Formula & Space group & System & Method & Remark & Result & measured \\
\hline
InGaNAs & Pmn21 & - & PBEsol & - & lowest zone-center optical phonon frequency (negative if imaginary) 54.11 cm^-1 & - \\
NaCaHgSb & F-43m & - & PBEsol & - & C$_{44}$ 22.76 GPa; ν (Hill average) 0.222; polycrystalline longitudinal elastic wave velocity v$_l$ 3.327 km/s; shear sound speed (polycrystalline) 1.988 km/s; Θ$_D$ (elastic) 220.8 K & - \\
ordered Sr$_{0.5}$Ca$_{0.5}$O & R-3m & - & r2SCAN & without LO-TO splitting & highest phonon wavenumber at q = 0 (without LO–TO splitting) 457 cm^-1 & - \\
MoS$_2$ & R-3m & - & r2SCAN & - & near-Fermi-level density of states (DOS, window half-width ≈ 0.4 eV) 0.445 states/eV per atom & - \\
Mg2Ag6B & Fm-3m & - & PBEsol & - & formation energy from the elements 0.1 eV atom⁻¹ & - \\
P$_2$Se$_3$ & P2$_1$/m & - & PET-OMAD-S (machine-learned potential) & - & formation energy from the elements 0.0 eV atom⁻¹ & - \\
CoSb$_3$ & Im-3 & at 1.5 gigapascals & PBEsol & - & atomic volume 22 Å3/atom & CoSb3 (Im-3) at ambient pressure: volume 23.05 Å³/atom (diffraction) \\
Pb2Fe2OS2F2 & I4/mmm & - & LDA & - & total magnetic moment per atom 0.8 μ_B/atom & - \\
Sr2PtAu & P4/mmm & - & HISS & without LO-TO splitting & highest phonon wavenumber at q = 0 (without LO–TO splitting) 156 cm^-1 & - \\
Au$_2$Al & Fm-3m & - & vdW-DF3-opt2 & - & calculated bandgap 0.0 eV & Au2Al (phase not stated): band gap 0 eV (metallic, no gap) \\
Rb$_2$CdF$_2$I$_2$ & I4/mmm & (001) in-plane biaxial strain of -1.5%, no out-of-plane cell relaxation & r2SCAN & - & lowest zone-center optical phonon frequency (negative if imaginary) 41.19 cm^-1; average high-frequency dielectric constant 3.167; direction-averaged n(0) 1.780; birefringence n$_∥$ − n$_⊥$ relative to the optic axis 0.141 & - \\
ScBiO3 & Cc & -1.5% biaxial strain in the (100) plane & mBEEF & - & calculated bandgap 2.9 eV & - \\
SnSi3 & R3m & - & r2SCAN & - & lowest zone-center optical phonon frequency (negative if imaginary) 83.39 cm^-1; average lattice thermal conductivity at room temperature 52.09 W/mK; lattice thermal conductivity κ$_⊥$ (normal to c) at room temperature 58.62 W/mK; lattice thermal conductivity (κ$_{xx}$ + κ$_{yy}$ + κ$_{zz}$)/3 at room temperature with one isotope per element 61.17 W/mK & - \\
ScIn$_3$AlN$_5$ & R3m & +3% [1-100] uniaxial strain & SevenNet-l3i5 (machine-learned potential) & - & E$_{strain}$ 6.025 meV per atom; longitudinal stress in uniaxial tension (+) or compression (−) 4.428 GPa & - \\
YCd$_2$AsO$_6$ & R3 & - & r2SCAN & - & formation energy from the elements -2.0 eV atom⁻¹ & - \\
Sc$_2$PtAg & P4/mmm & cell parameters taken from Sc$_2$NiAg & PBEsol & - & lowest zone-center optical phonon frequency (negative if imaginary) 90.49 cm^-1 & - \\